Calculated properties

Compound	Space group	Theory	Calculated band gap [eV]	lab value
GaInAsP	R3m	DFT-HSE06	0.71	-
Ruddlesden-Popper PbBa2O4	I4/mmm	DFT-HSE06	2.54	band gap = 1.7 eV (tetragonal, powder)
BeHg3S4	I-42m	DFT-HSE06	1.38	-
GdTeCl	Pmmn	DFT-HSE06	2.11	-
Ca5Mo2N7	P-1	DFT-r2SCAN	1.48	-
NpCdO4	Cmmm	DFT-HSE06	3.26	-
AlFeSc	Amm2	DFT-r2SCAN	0.00	-
Ni3MgO6	P-1	DFT-r2SCAN	0.22	-
KAgO	I4/mmm	DD-r²SCANH with spin-orbit coupling	3.89	-
InAlO3	P63/mmc	an optimally tuned hybrid with spin-orbit coupling	5.33	-
Ga4CdP4S	R3m	HSE06+D3	2.33	-
Sr6HfO8	Fm-3m	an optimally tuned hybrid with spin-orbit coupling	6.18	-